Relaxed structures from a DFT study of Ba on In's site in InSb (F-43m)

They can include metastable forms and reference structures, such as a clean host or a free molecule. Learned potentials proposed many of the starting structures, and made any amorphous part.

A periodic cell (BaIn26Sb27, charge -1), relaxed in r2SCAN+rVV10 with forces of up to 0.19 eV/Å left:
54
Lattice="9.7811 0 -9.7811 0 9.7811 -9.7811 9.7811 9.7811 0" pbc="T T T"
In 16.2 16.207 -19.251
Sb 10.891 10.991 -18.449
Sb 14.457 14.452 -17.983
Sb 17.881 17.882 -17.594
In 12.762 9.859 -16.579
In 16.244 13.018 -16.328
In 9.811 6.465 -16.156
In 6.465 9.795 -16.145
Sb 14.489 11.369 -14.853
Sb 11.359 14.467 -14.871
Sb 17.884 14.618 -14.68
Sb 14.629 17.841 -14.702
Sb 11.456 8.189 -14.647
Sb 8.157 11.458 -14.612
In 3.416 9.801 -13.083
In 16.266 10.151 -13.078
In 13.017 13.02 -13.098
In 10.108 16.232 -13.12
In 9.84 3.414 -13.039
In 6.528 6.51 -13.04
In 13.16 6.658 -12.98
In 9.794 9.789 -13.023
In 6.609 13.171 -12.964
Sb 14.664 14.626 -11.462
Sb 11.497 4.994 -11.394
Sb 8.151 8.149 -11.41
Sb 11.433 11.419 -11.382
Sb 4.962 11.466 -11.403
Sb 11.742 17.918 -11.419
Sb 14.805 8.248 -11.318
Sb 18 11.713 -11.337
Sb 8.243 14.794 -11.32
In 9.806 6.559 -9.76
In 6.544 9.794 -9.763
In 6.52 3.421 -9.72
In 3.417 6.475 -9.746
In 13.107 9.848 -9.719
In 9.838 13.075 -9.727
Sb 8.173 4.996 -8.066
Sb 4.923 8.197 -8.096
Sb 11.436 8.2 -8.128
Sb 8.186 11.423 -8.126
Sb 14.741 11.474 -8.085
Sb 11.466 14.72 -8.102
In 9.748 3.01 -6.778
In 12.997 6.439 -6.564
In 3.319 3.321 -6.464
In 9.849 9.849 -6.454
In 6.595 6.663 -6.399
Sb 4.952 4.973 -4.836
Sb 8.252 8.254 -4.75
Sb 11.482 11.474 -4.818
Ba 8.654 8.591 -1.105
In 2.996 2.998 -0.042

A periodic cell (BaIn26Sb27, charge +1), relaxed in r2SCAN+rVV10:
54
Lattice="9.7811 0 -9.7811 0 9.7811 -9.7811 9.7811 9.7811 0" pbc="T T T"
Sb 11.093 11.15 -18.227
Sb 14.485 14.419 -17.977
Sb 17.063 17.626 -17.077
In 12.937 9.942 -16.442
In 16.264 13.019 -16.287
In 9.651 6.482 -15.988
Sb 14.894 17.71 -14.912
Sb 11.386 14.564 -14.757
Sb 11.409 8.249 -14.685
Sb 14.654 11.346 -14.686
Sb 8.239 11.624 -14.52
Sb 17.962 14.407 -14.506
In 13.057 13.027 -13.094
In 6.598 6.4 -12.988
In 13.03 6.601 -13.045
In 9.775 9.792 -12.999
In 16.406 9.94 -12.961
Sb 11.924 17.954 -11.926
Sb 11.421 4.9 -11.447
Sb 8.157 8.13 -11.415
Sb 14.671 8.24 -11.421
Sb 5.019 11.5 -11.447
Sb 11.386 11.491 -11.407
Sb 14.729 14.55 -11.419
Sb 8.22 14.957 -11.301
Sb 18.191 11.143 -11.119
In 3.413 6.588 -9.923
In 16.444 12.957 -9.851
In 9.763 6.466 -9.79
In 6.561 9.794 -9.796
In 12.981 9.787 -9.796
In 9.766 13.122 -9.771
In 15.991 6.475 -9.669
Ba 9.622 18.038 -9.63
Sb 14.49 11.628 -8.264
Sb 11.387 8.13 -8.184
Sb 4.885 8.23 -8.166
Sb 8.16 11.46 -8.166
Sb 11.284 14.966 -8.229
Sb 8.112 4.898 -8.146
In 9.822 3.184 -6.692
In 3.162 3.548 -6.591
In 12.968 6.414 -6.614
In 9.792 9.794 -6.564
In 6.534 6.617 -6.538
In 6.409 0.623 -6.435
Sb 11.453 11.491 -5.027
Sb 4.893 5.008 -4.904
Sb 8.157 8.232 -4.892
In 3.624 0.257 -3.618
In 9.915 6.596 -3.413
In 6.581 3.539 -3.176
In 0.07 3.038 -3.083
In 3.066 3.054 -0.085

A periodic cell (BaIn26Sb27, atomic moments summing to 0.5 μB), relaxed in r2SCAN+rVV10:
54
Lattice="9.7811 0 -9.7811 0 9.7811 -9.7811 9.7811 9.7811 0" pbc="T T T"
Sb 11.12 11.159 -18.219
Sb 14.519 14.556 -17.936
Sb 17.284 17.511 -17.287
In 12.951 9.98 -16.393
In 16.288 13.102 -16.28
In 9.76 6.502 -16.084
Sb 11.403 14.561 -14.821
Sb 11.428 8.262 -14.667
Sb 14.672 11.431 -14.671
Sb 14.663 18.02 -14.673
Sb 8.189 11.541 -14.613
Sb 17.935 14.58 -14.526
In 13.063 13.105 -13.057
In 6.51 6.562 -13.049
In 13.031 6.611 -13.022
In 9.768 9.829 -13.011
In 9.742 3.177 -12.875
In 16.395 9.982 -12.946
Sb 12.067 17.497 -12.066
Sb 11.419 4.924 -11.414
Sb 8.154 8.172 -11.408
Sb 14.679 8.257 -11.419
Sb 4.95 11.542 -11.366
Sb 11.416 11.485 -11.413
Sb 14.821 14.573 -11.405
Sb 8.192 14.833 -11.365
Sb 18.216 11.181 -11.129
In 6.692 3.171 -9.816
In 3.482 6.497 -9.797
In 9.786 6.536 -9.777
In 16.083 6.478 -9.754
In 6.553 9.828 -9.791
In 13.019 9.828 -9.765
In 9.787 13.099 -9.776
Ba 9.767 18.08 -9.806
In 12.866 3.154 -9.746
Sb 14.608 11.556 -8.197
Sb 11.364 14.854 -8.197
Sb 8.149 4.926 -8.142
Sb 11.414 8.175 -8.149
Sb 4.897 8.262 -8.131
Sb 8.152 11.484 -8.144
In 9.814 3.156 -6.691
In 3.234 3.442 -6.549
In 13.05 6.547 -6.511
In 6.542 6.611 -6.528
In 9.801 9.829 -6.541
In 6.437 0.297 -6.449
Sb 11.368 11.559 -4.952
Sb 4.892 5.006 -4.888
Sb 8.144 8.259 -4.881
In 9.804 6.48 -3.475
In 3.326 0.301 -3.334
In 6.544 3.423 -3.234

A periodic cell (BaIn26Sb27, atomic moments summing to 0.5 μB), relaxed in r2SCAN+rVV10:
54
Lattice="9.7811 0 -9.7811 0 9.7811 -9.7811 9.7811 9.7811 0" pbc="T T T"
Sb 11.099 11.185 -18.196
Sb 14.471 14.461 -17.966
Sb 17.047 17.25 -17.058
In 12.948 9.945 -16.433
In 16.272 13.05 -16.296
In 9.761 6.401 -16.064
Sb 11.413 14.618 -14.751
Sb 14.764 17.922 -14.789
Sb 11.418 8.228 -14.704
Sb 14.66 11.377 -14.689
Sb 8.208 11.554 -14.628
Sb 17.946 14.472 -14.509
In 13.06 13.051 -13.082
In 16.325 16.282 -13.054
In 13.037 6.593 -13.047
In 9.768 9.805 -13.047
In 16.404 9.946 -12.971
Sb 11.777 18.001 -11.767
Sb 11.415 4.913 -11.439
Sb 8.153 8.157 -11.432
Sb 14.694 8.223 -11.425
Sb 4.974 11.521 -11.432
Sb 11.41 11.454 -11.43
Sb 14.732 14.619 -11.445
Sb 8.236 14.862 -11.379
Sb 18.156 11.205 -11.131
In 6.636 3.235 -9.858
In 3.384 6.603 -9.917
In 16.042 6.387 -9.764
In 9.774 6.516 -9.795
In 6.548 9.817 -9.811
In 13.029 9.806 -9.787
In 9.787 13.089 -9.792
Ba 9.471 18.156 -9.534
Sb 11.373 14.867 -8.251
Sb 8.134 4.925 -8.153
Sb 4.887 8.237 -8.17
Sb 11.409 8.159 -8.177
Sb 8.16 11.462 -8.168
Sb 14.606 11.56 -8.231
In 9.839 3.223 -6.663
In 3.233 3.457 -6.583
In 13.026 6.498 -6.561
In 9.806 9.817 -6.552
In 6.525 0.315 -6.549
In 6.545 6.63 -6.544
Sb 11.425 11.521 -4.982
Sb 4.905 5.003 -4.915
Sb 8.169 8.236 -4.887
In 3.489 0.235 -3.498
In 9.919 6.607 -3.376
In 6.573 3.453 -3.243
In 0.016 3.098 -3.095
In 3.064 3.088 -0.045

A periodic cell (BaIn26Sb27, atomic moments summing to 0.5 μB), relaxed in r2SCAN+rVV10:
54
Lattice="9.7811 0 -9.7811 0 9.7811 -9.7811 9.7811 9.7811 0" pbc="T T T"
Sb 11.076 11.136 -18.199
Sb 14.435 14.42 -17.939
Sb 17.036 17.239 -17.056
In 12.952 9.946 -16.425
In 16.285 13.058 -16.275
In 9.773 6.448 -16.085
Sb 14.762 17.913 -14.791
Sb 11.437 8.232 -14.685
Sb 14.666 11.381 -14.679
Sb 11.396 14.597 -14.74
Sb 8.202 11.53 -14.625
Sb 17.966 14.507 -14.52
In 13.072 13.06 -13.072
In 6.563 6.522 -13.046
In 13.065 6.603 -13.031
In 9.787 9.813 -13.033
In 16.421 9.967 -12.959
Sb 11.767 18.005 -11.728
Sb 11.442 4.931 -11.415
Sb 8.173 8.169 -11.416
Sb 14.724 8.231 -11.402
Sb 4.973 11.504 -11.425
Sb 11.424 11.462 -11.416
Sb 14.732 14.65 -11.445
Sb 8.219 14.841 -11.361
Sb 18.161 11.28 -11.142
In 3.387 6.615 -9.89
In 6.637 3.284 -9.85
In 9.798 6.536 -9.774
In 6.561 9.822 -9.795
In 13.049 9.816 -9.775
In 9.797 13.088 -9.776
In 15.997 6.333 -9.742
Ba 9.345 18.168 -9.621
Sb 4.904 8.242 -8.153
Sb 11.427 8.179 -8.155
Sb 14.616 11.585 -8.229
Sb 11.377 14.876 -8.243
Sb 8.157 4.943 -8.135
Sb 8.169 11.467 -8.147
In 9.832 3.194 -6.666
In 6.513 0.307 -6.56
In 3.24 3.473 -6.575
In 13.009 6.483 -6.541
In 6.566 6.644 -6.521
In 9.819 9.832 -6.526
Sb 11.448 11.532 -4.966
Sb 4.92 5.01 -4.906
Sb 8.191 8.243 -4.856
In 3.485 0.21 -3.484
In 9.924 6.589 -3.347
In 6.571 3.433 -3.243
In 0.043 3.149 -3.109
In 3.042 3.047 -0.044

A periodic cell (BaIn26Sb27, charge -1), relaxed in r2SCAN+rVV10 with forces of up to 0.13 eV/Å left:
54
Lattice="9.7811 0 -9.7811 0 9.7811 -9.7811 9.7811 9.7811 0" pbc="T T T"
Sb 11.13 11.244 -18.173
Sb 14.491 14.49 -17.971
Sb 16.975 16.936 -16.988
In 12.958 9.935 -16.435
In 16.279 13.048 -16.299
Sb 11.435 14.668 -14.752
Sb 11.422 8.202 -14.733
Sb 14.659 11.385 -14.692
Sb 8.193 11.492 -14.711
Sb 14.673 18.037 -14.701
Sb 17.965 14.525 -14.558
In 13.062 6.593 -13.063
In 9.779 9.809 -13.082
In 13.062 13.071 -13.086
In 16.314 16.334 -13.12
In 16.406 9.951 -12.977
In 9.798 3.167 -12.917
Sb 8.152 8.177 -11.453
Sb 14.741 14.67 -11.481
Sb 8.243 14.788 -11.456
Sb 11.579 18.046 -11.537
Sb 11.425 4.945 -11.438
Sb 14.725 8.209 -11.423
Sb 11.424 11.439 -11.448
Sb 4.935 11.504 -11.444
Sb 18.13 11.312 -11.179
In 6.607 3.289 -9.864
In 3.371 6.601 -9.93
In 9.784 6.561 -9.797
In 6.538 9.83 -9.822
In 13.058 9.816 -9.793
In 9.802 13.085 -9.807
Ba 9.215 18.406 -9.38
Sb 11.467 14.78 -8.263
Sb 8.151 4.948 -8.158
Sb 4.891 8.229 -8.179
Sb 11.431 8.182 -8.166
Sb 8.167 11.461 -8.178
Sb 14.693 11.499 -8.217
In 6.558 0.092 -6.584
In 9.855 3.257 -6.636
In 3.29 3.367 -6.573
In 13.083 6.544 -6.539
In 6.559 6.639 -6.541
In 9.812 9.836 -6.541
In 0.044 6.378 -6.402
Sb 4.921 4.984 -4.925
Sb 8.186 8.238 -4.874
Sb 11.431 11.511 -4.941
In 3.336 0.133 -3.351
In 6.57 3.368 -3.292
In 9.941 6.62 -3.337
In 3.089 3.125 -0.04
In 6.337 6.338 -0.037

A periodic cell (BaIn26Sb27, atomic moments summing to 0.5 μB), relaxed in r2SCAN+rVV10 with forces of up to 0.11 eV/Å left:
54
Lattice="9.7811 0 -9.7811 0 9.7811 -9.7811 9.7811 9.7811 0" pbc="T T T"
Sb 11.088 11.165 -18.206
Sb 14.449 14.445 -17.959
Sb 17.035 17.224 -17.058
In 12.951 9.952 -16.435
In 16.278 13.061 -16.293
In 9.759 6.408 -16.061
Sb 14.762 17.907 -14.791
Sb 11.428 8.226 -14.707
Sb 14.661 11.389 -14.689
Sb 11.395 14.613 -14.749
Sb 8.202 11.535 -14.639
Sb 17.947 14.479 -14.499
In 13.053 6.594 -13.052
In 9.78 9.807 -13.052
In 13.063 13.066 -13.082
In 6.545 6.506 -13.037
In 16.411 9.964 -12.972
Sb 11.765 17.995 -11.752
Sb 11.428 4.924 -11.437
Sb 8.163 8.169 -11.431
Sb 14.707 8.226 -11.428
Sb 4.969 11.51 -11.437
Sb 11.415 11.459 -11.434
Sb 14.727 14.629 -11.432
Sb 8.22 14.848 -11.38
Sb 18.165 11.223 -11.132
In 6.644 3.249 -9.855
In 3.377 6.609 -9.896
In 16.015 6.361 -9.765
In 9.787 6.532 -9.794
In 6.554 9.825 -9.809
In 13.039 9.811 -9.796
In 9.792 13.09 -9.796
Ba 9.421 18.145 -9.563
Sb 8.146 4.937 -8.153
Sb 4.896 8.245 -8.166
Sb 11.42 8.175 -8.175
Sb 8.163 11.472 -8.167
Sb 14.615 11.561 -8.236
Sb 11.37 14.863 -8.243
In 9.833 3.21 -6.672
In 6.519 0.295 -6.561
In 3.239 3.452 -6.585
In 13.009 6.492 -6.555
In 9.81 9.83 -6.551
In 6.555 6.638 -6.54
Sb 11.437 11.521 -4.976
Sb 4.914 5.002 -4.921
Sb 8.175 8.248 -4.883
In 3.485 0.211 -3.494
In 9.906 6.603 -3.368
In 6.571 3.434 -3.253
In 0.032 3.111 -3.096
In 3.053 3.071 -0.053

A periodic cell (BaIn63Sb64, charge +1), relaxed in r2SCAN+rVV10:
128
Lattice="-13.0415 0 13.0415 0 13.0415 13.0415 -13.0415 13.0415 0" pbc="T T T"
In -9.835 6.711 3.238
In -3.349 0.519 3.339
In -6.599 3.397 3.264
In -13.146 9.71 3.542
Sb -4.895 4.952 4.893
Sb -8.145 8.242 4.897
Sb -11.408 11.48 4.879
Sb -14.587 14.846 5.008
In -6.392 0.002 6.391
In -9.735 3.302 6.47
In -6.521 6.586 6.519
In -9.81 9.825 6.534
In -6.53 13.03 6.525
In -9.79 16.292 6.507
In -3.265 3.398 6.595
In -13.056 13.036 6.553
In -12.974 6.353 6.653
Sb -8.13 4.924 8.13
Sb -4.899 8.241 8.144
Sb -17.897 14.669 8.11
Sb -11.41 8.147 8.158
Sb -14.675 11.39 8.162
Sb -8.185 11.449 8.178
Sb -11.447 14.715 8.164
Sb -14.674 18.053 8.229
In -9.475 0.188 9.48
In -6.465 3.308 9.735
In -9.786 6.512 9.783
In -3.236 6.714 9.835
In -19.525 9.747 9.794
In -13.04 9.763 9.799
In -6.54 9.825 9.803
In -16.292 13.047 9.775
In -9.807 13.099 9.8
In -13.064 16.348 9.804
In -6.511 16.291 9.784
In -9.776 19.549 9.772
Sb -11.403 4.853 11.403
Sb -14.66 8.125 11.417
Sb -8.159 8.146 11.407
Sb -17.91 11.405 11.399
Sb -11.412 11.421 11.408
Sb -4.888 11.481 11.401
Sb -21.117 14.73 11.392
Sb -14.674 14.684 11.413
Sb -8.173 14.717 11.439
Sb -17.872 17.975 11.366
Sb -11.438 17.99 11.432
Sb -14.63 21.416 11.504
In -22.722 9.834 12.921
In -6.657 6.351 12.973
In -19.496 6.485 13.049
In -13.042 6.469 13.037
In -16.284 9.772 13.032
In -9.804 9.762 13.035
In -19.542 13.038 13.013
In -13.044 13.045 13.04
In -6.563 13.037 13.047
In -22.957 16.143 13.047
In -16.3 16.325 13.033
In -3.55 9.715 13.144
In -9.808 16.353 13.06
In -13.062 19.64 13.059
Ba -13.24 24.632 13.239
Sb -24.705 14.437 14.451
Sb -5.018 14.847 14.579
Sb -21.292 17.791 14.642
Sb -11.502 21.409 14.629
Sb -14.682 4.87 14.676
Sb -11.421 8.125 14.657
Sb -17.931 8.175 14.669
Sb -14.67 11.416 14.667
Sb -8.167 11.39 14.67
Sb -21.206 11.466 14.66
Sb -17.929 14.686 14.651
Sb -11.415 14.686 14.669
Sb -14.664 17.956 14.663
Sb -8.23 18.054 14.672
Sb -18.099 20.969 14.668
Sb -15.529 24.066 15.528
In -22.898 13.172 16.198
In -25.992 16.25 16.179
In -16.29 6.549 16.287
In -9.786 6.479 16.263
In -6.578 9.689 16.259
In -19.558 9.841 16.276
In -13.036 9.772 16.28
In -9.78 13.048 16.287
In -16.284 13.078 16.284
In -19.587 16.268 16.299
In -13.032 16.328 16.299
In -16.323 19.515 16.322
Sb -17.76 24.301 17.756
Sb -14.672 8.175 17.929
Sb -17.916 11.45 17.914
Sb -11.404 11.407 17.906
Sb -21.214 14.641 17.931
Sb -14.65 14.689 17.927
Sb -8.112 14.666 17.894
Sb -24.454 17.89 17.886
Sb -17.942 17.872 17.94
Sb -11.362 17.972 17.877
Sb -21.208 21.129 17.933
Sb -14.671 20.971 18.098
In -13.052 6.485 19.495
In -9.796 9.749 19.518
In -13.016 13.039 19.541
In -16.279 9.841 19.556
In -16.302 16.268 19.585
In -19.563 19.511 19.559
In -16.266 22.729 19.617
Sb -21.032 24.369 21.029
Sb -11.392 14.725 21.121
Sb -24.444 21.125 21.133
Sb -14.664 11.466 21.204
Sb -17.932 14.641 21.21
Sb -21.199 17.902 21.195
Sb -17.936 21.127 21.207
Sb -14.642 17.791 21.288
In -12.922 9.837 22.717
In -16.265 19.518 22.825
In -16.202 13.171 22.896
In -13.048 16.145 22.953
Sb -24.03 24.471 24.028
Sb -17.889 17.889 24.45
Sb -21.137 21.123 24.443
Sb -14.45 14.434 24.7
In -16.182 16.245 25.986

A periodic cell (BaIn63Sb64, charge +1), relaxed in r2SCAN+rVV10:
128
Lattice="-13.0415 0 13.0415 0 13.0415 13.0415 -13.0415 13.0415 0" pbc="T T T"
In -9.84 6.698 3.233
In -3.287 0.558 3.285
In -6.596 3.414 3.254
In -13.151 9.688 3.56
Sb -4.891 4.959 4.888
Sb -8.151 8.227 4.892
Sb -11.411 11.466 4.887
Sb -14.574 14.865 5.013
In -6.357 0.054 6.353
In -9.74 3.303 6.471
In -6.522 6.582 6.52
In -9.812 9.809 6.538
In -6.533 13.003 6.528
In -9.789 16.285 6.507
In -3.258 3.413 6.593
In -16.26 9.68 6.587
In -13.054 13.034 6.555
In -12.98 6.345 6.653
Sb -8.133 4.922 8.129
Sb -4.896 8.229 8.148
Sb -17.873 14.682 8.115
Sb -11.413 8.134 8.158
Sb -14.672 11.388 8.163
Sb -8.187 11.43 8.184
Sb -11.44 14.704 8.165
Sb -14.657 18.062 8.225
In -9.493 0.156 9.489
In -6.475 3.303 9.737
In -9.791 6.504 9.79
In -3.237 6.698 9.836
In -19.533 9.782 9.78
In -13.034 9.763 9.798
In -6.541 9.81 9.81
In -16.283 13.045 9.781
In -9.805 13.087 9.8
In -13.056 16.349 9.799
In -6.51 16.284 9.784
Sb -11.41 4.844 11.408
Sb -14.661 8.128 11.413
Sb -8.161 8.135 11.411
Sb -17.912 11.415 11.403
Sb -11.41 11.416 11.406
Sb -4.889 11.466 11.409
Sb -21.134 14.727 11.387
Sb -14.664 14.681 11.408
Sb -8.169 14.705 11.434
Sb -17.874 17.966 11.366
Sb -11.431 17.988 11.429
Sb -14.635 21.404 11.501
In -22.746 9.847 12.917
In -6.655 6.346 12.978
In -19.504 6.504 13.029
In -13.036 6.481 13.034
In -16.282 9.778 13.029
In -9.8 9.764 13.031
In -19.552 13.047 13.016
In -13.039 13.042 13.036
In -6.56 13.036 13.048
In -16.298 16.315 13.029
In -3.561 9.686 13.148
In -22.95 16.155 13.062
In -9.803 16.347 13.053
In -13.06 19.636 13.058
Ba -13.307 24.737 13.305
Sb -24.655 14.447 14.505
Sb -5.017 14.864 14.572
Sb -11.505 21.406 14.632
Sb -14.668 4.863 14.666
Sb -11.416 8.13 14.659
Sb -17.924 8.169 14.662
Sb -21.201 11.45 14.66
Sb -14.666 11.416 14.662
Sb -8.166 11.389 14.668
Sb -17.927 14.681 14.652
Sb -11.411 14.68 14.661
Sb -21.281 17.795 14.657
Sb -14.658 17.942 14.655
Sb -8.229 18.061 14.653
Sb -18.103 20.957 14.685
Sb -15.597 24.039 15.593
In -22.871 13.14 16.225
In -25.971 16.269 16.188
In -16.277 6.543 16.273
In -9.775 6.492 16.265
In -6.59 9.682 16.258
In -19.555 9.824 16.275
In -13.034 9.779 16.279
In -9.783 13.044 16.281
In -16.286 13.067 16.283
In -19.586 16.257 16.305
In -13.031 16.314 16.295
In -16.324 19.484 16.32
Sb -17.72 24.267 17.719
Sb -14.667 8.169 17.92
Sb -17.917 11.435 17.912
Sb -11.407 11.414 17.909
Sb -21.205 14.631 17.943
Sb -14.654 14.681 17.924
Sb -8.118 14.683 17.87
Sb -24.439 17.908 17.897
Sb -17.951 17.868 17.948
Sb -11.369 17.966 17.871
Sb -21.214 21.138 17.943
Sb -14.686 20.955 18.099
In -13.032 6.507 19.501
In -9.784 9.782 19.531
In -13.018 13.047 19.549
In -16.279 9.826 19.551
In -16.308 16.255 19.582
In -19.567 19.517 19.565
Sb -20.992 24.42 20.99
Sb -11.391 14.728 21.131
Sb -24.432 21.151 21.145
Sb -14.663 11.45 21.198
Sb -17.947 14.627 21.202
Sb -21.198 17.895 21.195
Sb -17.946 21.137 21.212
Sb -14.659 17.792 21.277
In -12.92 9.848 22.744
In -16.266 19.53 22.814
In -22.811 19.551 22.809
In -16.227 13.139 22.868
In -13.064 16.153 22.95
Sb -24.088 24.517 24.085
Sb -17.9 17.905 24.436
Sb -21.146 21.151 24.43
Sb -14.51 14.446 24.653
In -16.191 16.269 25.97

A periodic cell (BaIn26Sb27, charge +1), relaxed in r2SCAN+rVV10:
54
Lattice="9.7811 0 -9.7811 0 9.7811 -9.7811 9.7811 9.7811 0" pbc="T T T"
In 12.888 12.948 -19.46
In 16.324 16.363 -19.47
Sb 11.117 11.177 -18.18
Sb 18.145 18.108 -18.244
Sb 14.636 14.631 -18.013
In 12.897 9.887 -16.398
In 19.469 16.451 -16.391
In 16.275 13.062 -16.347
Sb 14.817 17.962 -14.989
Sb 11.348 14.522 -14.936
Sb 14.644 11.393 -14.769
Sb 17.938 14.713 -14.791
Sb 11.415 8.153 -14.712
Sb 8.085 11.397 -14.673
In 12.932 12.954 -13.209
In 16.361 16.405 -13.217
In 3.61 9.628 -13.089
In 9.772 9.769 -13.104
In 9.904 16.015 -13.072
In 12.996 6.583 -12.973
In 9.594 3.412 -12.924
In 16.219 9.971 -12.918
In 6.532 13.015 -12.937
Sb 14.419 14.903 -11.747
Sb 12.337 16.992 -11.686
Sb 11.39 11.395 -11.451
Sb 11.396 4.912 -11.354
Sb 8.155 8.142 -11.449
Sb 14.672 8.184 -11.367
Sb 4.888 11.393 -11.292
Sb 8.17 14.658 -11.315
Sb 17.492 11.891 -11.241
In 9.751 6.549 -9.755
In 6.614 9.777 -9.765
In 13.008 9.805 -9.777
In 9.834 13.009 -9.758
In 6.065 3.703 -9.579
In 3.363 6.479 -9.087
Sb 8.075 5.008 -8.071
Sb 11.38 8.185 -8.126
Sb 8.208 11.399 -8.083
Sb 14.515 11.492 -8.07
Sb 5.101 8.262 -7.903
Sb 11.351 14.515 -7.895
In 16.471 9.855 -6.804
In 9.663 3.09 -6.695
In 13.036 6.485 -6.604
In 9.824 9.79 -6.404
In 3.222 3.168 -6.183
In 6.631 6.565 -6.208
Sb 4.892 4.906 -4.722
Sb 8.277 8.235 -4.591
Sb 11.357 11.293 -4.542
Ba 10.022 9.603 -1.473

A periodic cell (BaIn63Sb64, charge +1), relaxed in r2SCAN+rVV10:
128
Lattice="-13.0415 0 13.0415 0 13.0415 13.0415 -13.0415 13.0415 0" pbc="T T T"
In -3.63 3.631 0.08
In -6.763 6.775 0.089
In -9.767 9.789 0.623
In -6.58 3.332 3.303
In -3.32 6.577 3.3
In -9.786 6.454 3.463
In -6.436 9.808 3.456
Sb -11.421 11.423 4.849
Sb -14.701 14.682 4.843
Sb -4.924 4.93 4.931
Sb -8.148 8.171 4.989
In -6.397 0.097 6.313
In -0.1 6.404 6.332
In -3.277 3.253 6.502
In -13.069 6.591 6.538
In -9.823 9.83 6.55
In -13.058 13.055 6.46
In -6.573 13.08 6.538
In -6.519 6.532 6.609
In -9.811 3.208 6.741
In -3.198 9.822 6.731
Sb -14.678 11.434 8.112
Sb -17.943 14.677 8.138
Sb -11.434 14.682 8.105
Sb -14.689 17.928 8.126
Sb -11.428 8.182 8.184
Sb -8.168 11.439 8.177
Sb -8.146 4.905 8.254
Sb -4.89 8.163 8.253
In -22.506 12.929 9.695
In -16.29 13.056 9.748
In -13.059 16.29 9.745
In -12.935 22.536 9.707
In -9.816 6.548 9.835
In -16.331 6.602 9.773
In -13.071 9.822 9.782
In -6.533 9.834 9.834
In -9.816 13.079 9.774
In -19.553 16.275 9.83
In -6.579 16.337 9.78
In -16.271 19.545 9.818
In -13.217 3.338 9.898
Sb -11.433 4.897 11.45
Sb -14.692 8.193 11.421
Sb -8.174 8.189 11.44
Sb -17.929 11.422 11.372
Sb -11.43 11.443 11.415
Sb -4.881 11.454 11.449
Sb -14.68 14.684 11.403
Sb -8.184 14.701 11.416
Sb -17.896 17.901 11.441
Sb -11.421 17.932 11.369
Sb -21.204 14.675 11.489
Sb -14.676 21.204 11.477
In -13.083 6.54 13.047
In -6.526 6.516 13.002
In -16.315 9.826 13.045
In -19.512 13.043 13.037
In -13.054 13.068 13.044
In -6.535 13.091 13.047
In -9.816 16.323 13.043
In -13.02 19.54 13.029
In -9.812 9.819 13.065
In -22.933 16.252 13.144
In -16.266 16.291 13.091
In -16.267 22.914 13.142
Sb -14.471 24.64 14.423
Sb -24.67 14.484 14.452
Sb -21.198 17.918 14.623
Sb -17.933 21.19 14.63
Sb -14.742 4.967 14.696
Sb -17.979 8.242 14.697
Sb -11.451 8.179 14.675
Sb -14.69 11.446 14.686
Sb -8.169 11.454 14.674
Sb -17.901 14.655 14.709
Sb -11.434 14.701 14.688
Sb -4.965 14.753 14.702
Sb -14.63 17.928 14.707
Sb -8.234 17.994 14.693
Sb -21.042 11.528 14.882
Sb -11.507 21.065 14.885
In -13.075 3.162 16.145
In -3.147 13.06 16.109
In -9.797 6.507 16.236
In -6.516 9.792 16.246
In -13.07 9.806 16.312
In -9.796 13.073 16.31
In -22.944 13.175 16.255
In -19.577 16.303 16.274
In -16.299 19.583 16.273
In -13.173 22.946 16.255
In -16.277 13.052 16.375
In -13.031 16.302 16.375
Sb -24.504 17.864 17.772
Sb -21.196 21.187 17.85
Sb -17.852 24.503 17.76
Sb -11.445 11.455 17.937
Sb -21.219 14.687 17.899
Sb -17.929 17.934 17.883
Sb -14.686 21.228 17.901
Sb -14.742 8.236 17.959
Sb -14.651 14.677 18.019
Sb -8.233 14.749 17.962
Sb -17.846 11.454 18.096
Sb -11.432 17.864 18.104
In -9.785 9.769 19.461
In -22.879 16.314 19.487
In -19.568 19.571 19.489
In -16.31 22.888 19.488
In -16.329 16.337 19.569
In -13.019 13.043 19.663
Sb -24.477 21.046 20.938
Sb -21.045 24.465 20.915
Sb -21.196 17.913 21.093
Sb -17.914 21.21 21.09
Sb -17.971 14.721 21.193
Sb -14.716 17.988 21.188
Sb -14.574 11.474 21.433
Sb -11.457 14.583 21.456
In -22.896 19.485 22.661
In -19.487 22.906 22.658
In -16.345 13.227 22.942
Sb -23.493 23.494 24.072
Sb -21.399 21.4 24.164
Sb -18.221 18.233 24.393
Ba -12.742 12.781 24.705
Sb -14.997 15.024 24.657

A periodic cell (BaIn26Sb27, charge +1), relaxed in HSE06:
54
Lattice="9.7811 0 -9.7811 0 9.7811 -9.7811 9.7811 9.7811 0" pbc="T T T"
Sb 11.108 11.157 -18.214
Sb 14.503 14.429 -17.975
Sb 17.061 17.622 -17.076
In 12.939 9.933 -16.437
In 16.269 13.007 -16.289
In 9.654 6.485 -15.996
Sb 14.903 17.693 -14.922
Sb 11.408 8.244 -14.683
Sb 14.653 11.345 -14.682
Sb 11.385 14.568 -14.75
Sb 8.235 11.626 -14.523
Sb 17.959 14.42 -14.52
In 13.054 13.024 -13.087
In 6.601 6.396 -12.984
In 13.022 6.593 -13.039
In 9.774 9.793 -13.002
In 16.404 9.931 -12.963
Sb 11.907 17.95 -11.911
Sb 5.012 11.501 -11.454
Sb 11.418 4.885 -11.443
Sb 8.159 8.133 -11.413
Sb 14.664 8.238 -11.422
Sb 11.382 11.488 -11.403
Sb 14.723 14.557 -11.414
Sb 8.223 14.961 -11.296
Sb 18.179 11.152 -11.132
In 3.407 6.591 -9.921
In 16.442 12.96 -9.855
In 9.768 6.467 -9.792
In 6.555 9.796 -9.801
In 12.983 9.791 -9.794
In 9.765 13.126 -9.77
In 15.995 6.481 -9.674
Ba 9.617 18.071 -9.63
Sb 14.496 11.63 -8.259
Sb 11.388 8.133 -8.184
Sb 4.884 8.229 -8.169
Sb 8.163 11.453 -8.171
Sb 11.281 14.971 -8.233
Sb 8.122 4.892 -8.149
In 9.83 3.182 -6.687
In 3.16 3.546 -6.591
In 12.965 6.406 -6.619
In 9.795 9.796 -6.561
In 6.428 0.617 -6.453
In 6.537 6.613 -6.545
Sb 11.456 11.492 -5.02
Sb 4.891 5.014 -4.904
Sb 8.159 8.229 -4.894
In 3.612 0.241 -3.609
In 9.912 6.597 -3.41
In 6.579 3.541 -3.175
In 0.059 3.041 -3.092
In 3.075 3.055 -0.074
